Simulation summary

Within r²SCAN, wurtzite indium arsenide (remark: doubtful: the gap is so narrow that the bands may be crossed or inverted) is found to have a calculated minimum direct energy gap of 0.133 eV. Experimentally, InAs (wurtzite, P63mc) has a band gap of 0.48 eV (nanostructure, 10 K, polarized photocurrent spectroscopy). Within r²SCAN, YSi2NbO8 (space group I-4m2, #119) is found to have a cell volume per atom of 11.1 Å³/atom.